GGA-PBE gives zinc-blende CdS (pressurized to 6 GPa) a volume of 24.2 Å³/atom. Experimentally, CdS (F-43m) at ambient pressure has a volume of 24.81 Å³/atom (diffraction).

PET-OMat-S (machine-learned potential) gives L11 NiCu (R-3m) a total-energy difference E − E_P4/mmm of -31.19 meV atom⁻¹.

PET-MAD-S 1.6 (machine-learned potential) gives B3 AlSb an enthalpy of formation of -0.26 eV atom⁻¹. Experiment gives it a formation enthalpy of -50.2 kJ/mol.

SCAN predicts that ordered W$_{0.5}$Mo$_{0.5}$O$_3$ (C2/m) (remark: doubtful: it includes the strain energy of another functional's geometry) has an enthalpy of formation of -2.11 eV atom⁻¹.

r²SCAN gives ordered In$_{0.5}$Ga$_{0.5}$P (Pmn2$_1$) (remark: without LO-TO splitting) a highest-frequency Γ mode without LO–TO splitting of 369 cm⁻¹. As measured, In0.5Ga0.5P (alloy, F-43m) has a highest zone-centre phonon of 372 cm⁻¹ (infrared transmission).

LDA gives Cd$_2$HgF$_6$ (Immm) ((100) in-plane biaxial strain of -1%) (remark: doubtful) a directionally averaged hole effective mass (harmonic mean) of 4.325 m_0.

GGA-PBE gives TiSiC$_2$ (R3m) a computed energy band gap of 1.28 eV.

r²SCAN predicts that ScInO3 (R3c) (remark: without LO-TO splitting) has a highest-frequency Γ mode without LO–TO splitting of 637 cm⁻¹.

PET-OMat-S+D3(BJ) (machine-learned potential) gives antifluorite Li$_2$Te a lowest optical-branch frequency at the BZ center (negative for an imaginary mode) of 275.1 cm⁻¹.

GGA-PBE predicts that Ga$_4$Al$_2$P$_3$Sb$_3$ (P-4m2) (with the lattice vectors of Ga$_4$Al$_2$P$_3$As$_3$) has an average nearest-neighbor distance of 2.389 Å and an avg. NN distance at the Sb site (4 neighbors) of 2.534 Å.

GGA-PBEsol gives PbFe2SnO6 (R3) (+2.25% shear strain between [1-100] and [11-20]) a highest spin moment of any atom of 3.739 Bohr magnetons.

rev-vdW-DF2 gives ordered Sc$_{0.5}$Al$_{0.5}$N (R-3m) ((10-10) in-plane biaxial strain of -1%) (remark: doubtful) an effective mass of electrons of 0.36 m_0.

LDA predicts that ordered Mg$_{0.5}$Zn$_{0.5}$O (P-4m2) ((001) in-plane biaxial strain of +2%) has a volume of 11.4 Å³/atom.

PBE0 predicts that K$_3$ClI$_2$ (P-3m1) ((11-20) in-plane biaxial strain of -2.4%) has a computed minimum direct band gap of 5.571 eV.

r²SCAN predicts that TiCo (Pm-3m) (pressurized to 4 GPa) has a volume of 13.0 Å³/atom.

GGA-PBEsol predicts that cubic SrZrO$_3$ has an effective mass of electrons of 0.47 m_0.